Within linear response in PBEsol, ZrTi3N4 [Pm-3m] is found to have a dimensionless e-ph coupling constant of 0.76.

Ca3Al4Si6 [P-3m1] was studied in linear response in r2SCAN, where its dimensionless e-ph coupling constant equals 0.30.

Mo₇Tc [P4/mmm] was studied in linear response in PBEsol, where its dimensionless e-ph coupling constant equals 0.83.

Ti₃GaO [Cmcm] (spin-orbit: if heavy) was studied in linear response in r2SCAN, where its dimensionless e-ph coupling constant equals 0.55.

TiCu₅ [F-43m] was studied in linear response in PBEsol, where its dimensionless e-ph coupling constant equals 0.87.

Within linear response in r2SCAN, Li3ZnAl2 [P21/m] is found to have a dimensionless e-ph coupling constant of 0.23.

Within linear response in r2SCAN, Cu3AsSe4 [I-42m] is found to have a dimensionless e-ph coupling constant of 0.23.

Within linear response in r2SCAN, ZrMoN [P-62m] is found to have a dimensionless e-ph coupling constant of 0.85.

Within linear response in r2SCAN, B1 scandium monosulfide (spin-orbit: if heavy) is found to have a dimensionless e-ph coupling constant of 0.89. In the lab, it shows an electron–phonon coupling constant of 0.61 (rocksalt, ceramic, by McMillan's formula, specific heat with McMillan formula).

D022 TaNi3 [I4/mmm] was studied in linear response in r2SCAN, where its dimensionless e-ph coupling constant equals 0.16.

Within linear response in r2SCAN, Ti₆C₃O₂ [C2/m] is found to have a dimensionless e-ph coupling constant of 0.27.

Within linear response in PBEsol, Sc4RuAl3 [Im-3m] is found to have a dimensionless e-ph coupling constant of 0.99.

Within linear response in r2SCAN, Ti₄WC₅ [I4/m] is found to have a dimensionless e-ph coupling constant of 0.54.

Within linear response in r2SCAN, CaCo₂Si₂ [I4/mmm] is found to have a dimensionless e-ph coupling constant of 0.18.

CaPdSi [P2₁/c] was studied in linear response in PBEsol, where its dimensionless e-ph coupling constant equals 0.45.

Within linear response in PBEsol, Ir₃S₈ [R-3] is found to have a dimensionless e-ph coupling constant of 0.59.